First-principles data

Al4SnO8 (space group C2/m) by HSE06 -> calculated energy gap 5.47 eV
Ag2O3 (010) (space group Fdd2) by r²SCAN (remark: may be polar) -> specific surface energy 0.91 J/m2
Mg2In (0001) (space group P-62m) by r²SCAN -> specific surface energy 0.65 J/m2
Li3Cu2O4 (space group C2/m) by r²SCAN -> G 42 GPa, Young's modulus E 105 GPa
ScOs2Si2 (space group I4/mmm) by r²SCAN -> calculated energy gap 0.00 eV
Na3OI (space group Pm-3m) by r²SCAN -> G 24 GPa, Young's modulus E 58 GPa
LaTh3Bi4 (space group Cmmm) by the RPA on the volume (on r2SCAN's orbitals) -> RPA equilibrium volume 33.57 A^3/atom
C4H7O4N7 (space group P-1) by r2SCAN+rVV10 -> volume 9.1 A^3/atom; vs expt.: volume 9.74 Å³/atom (173 K, diffraction)
CaTiTeO6 (space group P312) by r²SCAN -> volume 12.8 A^3/atom
BaAs2P (space group P-1) by r2SCAN+rVV10 -> volume 26.4 A^3/atom
VNi15Sn4 (space group P4/mmm) by r²SCAN -> magnetization M 0.00 μB per atom
YPt2Si (space group Pnma) by r²SCAN -> bulk elastic modulus 157 GPa
Ba10Cu5O17 (space group Immm) by r²SCAN -> bulk elastic modulus 92 GPa
ZnBe3Te4 (space group P-43m) by r2SCAN+rVV10 -> G 37 GPa, Young's modulus E 91 GPa
PbTe (space group P63/mmc) by the RPA on formation and cohesion (on r2SCAN's orbitals) -> E_coh (RPA) 3.03 eV/atom, random-phase-approximation (RPA) formation energy -0.42 eV/atom; vs expt.: PbTe (Fm-3m): cohesive energy 465 kJ/mol (heats of formation), formation enthalpy -70.6 kJ/mol (at 298 K)
Mg2Si5N8 (space group Cc) by r²SCAN -> ΔE_f -1.27 eV/atom
SiClF3 (space group Cmc21) by r2SCAN+rVV10 -> volume 17.1 A^3/atom
HfTe5 (space group Cmcm) by rev-vdW-DF2 -> magnetization M 0.00 μB per atom
La2IrO6 (space group P21/c) by r²SCAN -> mass density 7.12 g/cm³, energy relative to the most stable decomposition products -31 meV atom⁻¹, cohesive energy per atom 6.03 eV/atom
Ti5As3 (space group P63/mcm), (0001) surface by r²SCAN -> WF 3.17 eV
TbCu(SO4)(OH)3 (space group Pnma) by r2SCAN+U -> volume 10.6 A^3/atom; vs expt.: volume 10.64 Å³/atom (223 K, diffraction)
Co3Ga2Ge2 (space group Immm), u: 10.0, j: 1.13, double counting: fixed, bands: pbesol, kelvin: 768 by PBEsol+DMFT at 768 K with U = 10 eV, J = 1.13 eV and a fixed double counting, paramagnetic -> DMFT-calculated electronic gap of the paramagnet 0.0 eV, DMFT mass enhancement 1.61, Sommerfeld constant per formula unit calculated within DMFT 13.5 mJ/(mol K²), largest dynamically screened local magnetic moment along a single axis in the paramagnetic phase (DMFT) 0.37 μB, largest single-axis instantaneous local moment from dynamical mean-field theory 1.429 μB
La3Tl (211) (space group Pm-3m) by r²SCAN -> specific surface energy 0.86 J/m2
ordered ZnSe0.8S0.2 (space group I-4) by r2SCAN+rVV10 -> calculated direct gap E_g^dir 2.02 eV; vs expt.: ZnSe0.8S0.2 (P63mc): band gap 2.84 eV (nanostructure, UV-vis absorption edge)